Calculated properties

With r2SCAN, we obtain for rhombohedral rubidium manganese oxide (Rb3Mn2O8) in R-3m, no. 166 a volume of 17.1 Å³ per atom.
Calculations on monoclinic V2MoO6F4 in P21, no. 4 with r2SCAN+rVV10 yield a volume of 12.5 Å³ per atom.
Calculations on PbSnSeS in Pmn21 with r2SCAN+rVV10 yield a volume of 26.6 Å³ per atom.
Calculations on Fe3Al2Ge3 in P-4n2 with LDA yield a volume of 12.6 Å³ per atom.
Experimentally, Ag3CuS2 (I41/amd) has a volume of 18.41 Å³/atom (diffraction). With r2SCANh, we obtain for Ag3CuS2 in C2/m a volume of 20.1 Å³ per atom.
Calculations on orthorhombic Mn2CrBr2Cl4 in Pnnm, no. 58 with r2SCAN+U+rVV10 yield a volume of 23.7 Å³ per atom.
Calculations on cubic perovskite potassium manganese chloride with r2SCAN+U+rVV10 yield a volume of 24.9 Å³ per atom.
Calculations on triclinic KLiS2O7 in P1, no. 1 with r2SCAN yield a volume of 14.9 Å³ per atom.
With r2SCAN, we obtain for hexagonal ErPt2In intermetallic in P63/mmc, no. 194 a volume of 19.8 Å³ per atom.
With r2SCAN, we obtain for monoclinic nickel gold telluride (NiAuTe4) in P2/m, no. 10 a volume of 26.3 Å³ per atom.
With r2SCAN, we obtain for FeCr3S6 in P-1 a volume of 18.2 Å³ per atom.
Calculations on orthorhombic BaHS(OH) in Pnma, no. 62 with r2SCAN+rVV10 yield a volume of 16.4 Å³ per atom.